| compound | space group | system | method | remark | result | experimental value |
|---|---|---|---|---|---|---|
| orthorhombic HfRhNiCu | #47 | +1.6% biaxial strain in the (001) plane, other dimensions held | GAM | - | density of states within about 0.2 eV of the Fermi level 0.320 states/eV per atom; mean Fermi velocity 2.906 10⁵ m/s; energy relative to the unstrained cell 7.474 meV/atom; mean in-plane stress, positive in tension 5.357 GPa | - |
| pyrite-type SiP2 | Pa-3 | - | r2SCAN-L | - | volume 15.6 Å³ per atom | volume 15.28 Å³/atom (diffraction) |
| rhombohedral AuCoS2 | #166 | - | r2SCAN | without LO-TO splitting | top optical phonon 439 cm⁻¹ | - |
| cubic TiTaNbIr | #216 | -1.5% biaxial strain in the (001) plane | PET-MAD-S 1.6 (machine-learned potential) | - | lowest optical phonon at the zone centre (negative if imaginary) 129.4 cm⁻¹ | - |